Simulation summary

MgSiO3 (C2/m), +1.5% biaxial strain in the (100) plane
functional: rigid-ion Morse (force field)
remark: without LO-TO splitting
highest-frequency Γ mode without LO–TO splitting: 903 cm-1
expt.: unstrained MgSiO3 (R-3): highest zone-centre phonon 802 cm⁻¹ (powder, 293 K, Raman spectroscopy)

AuAsP2O7 (C2)
functional: MACE-MPA-0 (machine-learned potential)
remark: without LO-TO splitting
highest-frequency Γ mode without LO–TO splitting: 1133 cm-1

HgZnSiS4 (I-4)
functional: PBE
CBM effective mass: 0.23 m0

BiInN2 (bismuth indium nitride) (R-3m)
functional: LDA
theoretical bandgap: 0.0 eV

HgZnSeTe (P3m1)
functional: Stillinger-Weber (force field)
volume per atom: 28 Å^3/atom

alpha-Ti3AlC2
functional: PBEsol
volume per atom: 12 Å^3/atom

MnBiTe3 (C2/m)
functional: vdW-DF-C09
remark: doubtful
DOS near E_F (about ±0.2 eV): 0.241 states/eV per atom

ScGaO3 (scandium gallium oxide) (Pm-3m)
functional: r2SCAN
Poisson's ratio (Hill): 0.415

ScZrC2 (scandium zirconium carbide) (R-3m)
functional: SevenNet-0 (machine-learned potential)
volume per atom: 13 Å^3/atom

θ-Al2O3 (C2/m), -2% biaxial strain in the (001) plane
functional: PBEsol
volume per atom: 9 Å^3/atom
expt.: unstrained Al2O3 (C2/m): volume 9.37 Å³/atom (diffraction)

Hf3Zr2N5 (hafnium zirconium nitride) (R-3m), -1% biaxial strain in the (0001) plane
functional: PBE
out-of-plane strain ε_⊥ for the (0001) orientation: 0.866 %

Ti-Mo-Al compound TiMoAl4 (Amm2)
functional: EAM (force field)
remark: doubtful: it relaxed to a cell whose proportions differ from the given one's by over 8%
lowest q = 0 optical phonon frequency ν_opt (minus sign if imaginary): 108.3 cm-1

zinc-blende SiGe (F-43m)
functional: PBEsol
Poisson's ratio (Hill): 0.213
theoretical Vickers hardness (H_v, empirical model): 8.682 GPa
polycrystalline longitudinal sound velocity: 6.330 km s⁻¹
isotropic aggregate V_S: 3.822 km s⁻¹
Debye temperature derived from elastic moduli: 454.2 K

WSSe (Cm), -0.8% biaxial strain in the (100) plane
functional: PBE+D3(BJ)
first-shell S bond distance (max.): 2.414 Å
out-of-plane strain ε_⊥ for the (100) orientation: 0.296 %

Pb2TiSnO6 (lead titanium tin oxide) (I4mm)
functional: LDA
remark: doubtful: it includes the strain energy of another functional's geometry
formation energy: -2.1 eV/atom

cubic perovskite SrTiO3, at 6 GPa
functional: PBEsol
volume per atom: 11 Å^3/atom
expt.: SrTiO3 (Pm-3m) at ambient pressure: volume 11.91 Å³/atom (diffraction)